DFT results

Crystal & Space group & Theory & Result & experiment \\
\hline
LaScO3 & P63/mmc & r2SCAN & calculated minimum direct band gap 3.84 eV & LaScO3 (Pnma): band gap 6.0 eV (onset of optical conductivity) \\
Cr$_{12}$Al$_{17}$ & I$\bar{4}$3m, #217 & r2SCAN & 3d-projected electron count per Cr site in the occupied bands 5.1; band center ε_3d − E$_F$ of occupied Cr states -2.08 eV; 3p-projected electron count per Al site in the occupied bands 2.2; band center ε_3p − E$_F$ of occupied Al states -3.73 eV & - \\
BaCaMg2In4 & R-3m & r2SCAN & small-sphere absorption in water over the 400–700 nm range 16 μm²/μm³; small-sphere absorption in water over the 700–1350 nm range 3.7 μm²/μm³ & - \\
TbGa$_3$ & Pm$\bar{3}$m, #221 & r2SCAN & mean Bader basin volume V$_{Bader}$ of Tb 16.7 Å3; mean Bader basin volume V$_{Bader}$ of Ga 19.9 Å3 & - \\
Ru$_2$Rh$_9$Pt & P4/mmm, #123 & r2SCAN & wavelength of the reflectance dip 390 nm; minimum reflectance of the dip 75 % & - \\
LaYCuGa & F$\bar{4}$3m, #216 & r2SCAN & ΔH$_f$ -0.4 eV atom⁻¹ & - \\
MgNi$_2$Zn & P4/mmm, #123 & r2SCAN & unscreened free-electron (Drude) plasma energy 5.05 eV; smallest principal Drude plasma energy ħω_p 4.42 eV; lowest plasmon excitation energy 12.20 eV; negative of the ratio of the real to the imaginary part of the permittivity at 633 nm 0.62; solar absorptance α$_s$ (opaque) 37 %; T$_{lum}$ (film thickness 10 nm) 36 % & - \\
La$_2$Ni$_4$Sn$_3$Ge & P$\bar{4}$m2, #115 & r2SCAN & interband contribution to ε$_2$ at 3 eV 9.2; interband contribution to ε$_2$ at 5 eV 8.4 & - \\
Ho(C$_2$O$_4$)F·4H$_2$O & C2/c, #15 & r2SCAN+rVV10 shifted to the HSE06 gap & refractive index at 589 nm at 30° to the c axis 1.46; refractive index along the b axis at 589 nm 1.53; RI at 589 nm (vibration direction 12° from a) 1.55 & - \\
CsCl-type LuCd & Pm-3m & r2SCAN & lightness in the CIE L*a*b* color space 77; CIELAB a* 0.00; b* value 3; CIE 1976 a,b chroma 3 & - \\
Ni$_5$Zn$_2$AlB$_2$ & P4/mbm, #127 & r2SCAN & plasma frequency 3.91 eV; Fermi-surface rms average of v$_F$ 3.56 ×10⁵ m/s; ρ$_{0λ}$ product 12.9 ×10⁻¹⁶ Ω m²; lowest free-carrier plasma energy 3.00 eV; largest intraband plasma frequency 5.29 eV; resistivity × MFP along the best axis 7.77 ×10⁻¹⁶ Ω m² & - \\
SrRuAl11 & C2/m & r2SCAN & modulus of elasticity in shear 49.9 GPa; Young's modulus of elasticity 126 GPa; Poisson's coefficient ν 0.26; crystallographic density D$_x$ 3.60 g cm⁻³; bulk modulus −V(∂P/∂V) 86.6 GPa; universal anisotropy 0.37 & - \\
Fr2LiSbCl6 & Fm-3m & r2SCAN+rVV10 & mean Bader basin volume V$_{Bader}$ of Fr 39.9 Å3; mean Bader basin volume V$_{Bader}$ of Li 3.8 Å3; mean Bader basin volume V$_{Bader}$ of Sb 18.0 Å3; mean Bader basin volume V$_{Bader}$ of Cl 31.2 Å3 & - \\
Zn$_2$Al & I4/mmm, #139 & r2SCAN & interband contribution to ε$_2$ at 0.5 eV 67; interband contribution to ε$_2$ at 0.75 eV 18; interband contribution to ε$_2$ at 1 eV 16; interband contribution to ε$_2$ at 1.25 eV 10; interband contribution to ε$_2$ at 1.5 eV 7.8; interband contribution to ε$_2$ at 2 eV 13 & - \\
Rb$_4$Np$_3$ZrS$_8$ & R$\bar{3}$m, #166 & r2SCAN+rVV10 & volume per atom 27 Å³/atom & - \\
Ta$_{14}$NbW & Cmmm, #65 & r2SCAN & lightness in the CIE L*a*b* color space 70; CIELAB a* 7; b* value -3; CIE 1976 a,b chroma 7 & - \\
Mg8PdIn2 & Immm & r2SCAN & mean Bader basin volume V$_{Bader}$ of Mg 8.5 Å3; mean Bader basin volume V$_{Bader}$ of Pd 58.5 Å3; mean Bader basin volume V$_{Bader}$ of In 54.5 Å3 & - \\
Ca$_2$Pd$_2$Bi$_3$ & C2/m, #12 & r2SCAN+rVV10 & average Bader charge of Ca 1.39 e; average Bader charge of Pd -0.90 e; average Bader charge of Bi -0.32 e & - \\
D024 TiPd3 & P63/mmc & r2SCAN & interband contribution to ε$_2$ at 0.5 eV 11; interband contribution to ε$_2$ at 0.75 eV 19; interband contribution to ε$_2$ at 1 eV 29; interband contribution to ε$_2$ at 1.25 eV 38; interband contribution to ε$_2$ at 1.5 eV 49; interband contribution to ε$_2$ at 2 eV 55 & - \\
LuYSi$_2$O$_7$ & C2, #5 & r2SCAN & effective mass of holes at an angle of 5° to [10$\bar{1}$] 2.0 m0; effective mass of holes at an angle of 16° to [101] 4.7 m0; m*$_h$,b 5.5 m0 & - \\
TaPt$_2$ & Cmcm, #63 & r2SCAN & spectral reflectance R(λ) at 450 nm 50 %; spectral reflectance R(λ) at 550 nm 50 %; spectral reflectance R(λ) at 633 nm 48 %; spectral reflectance R(λ) at 650 nm 47 % & - \\
BaCoIrP$_2$ & I$\bar{4}$m2, #119 & r2SCAN & modulus of elasticity in shear 60.1 GPa; Young's modulus of elasticity 151 GPa; Poisson's coefficient ν 0.26; crystallographic density D$_x$ 7.95 g cm⁻³; bulk modulus −V(∂P/∂V) 100 GPa; universal anisotropy 0.47 & - \\
LuV$_2$O$_6$ & P$\bar{1}$, #2 & r2SCAN+U & maximum spin moment within an atomic sphere 0.70 μ_B & - \\
SrYGa4 & I-4m2 & r2SCAN & maximum ρλ over the transport axes 23.6 ×10⁻¹⁶ Ω m² & - \\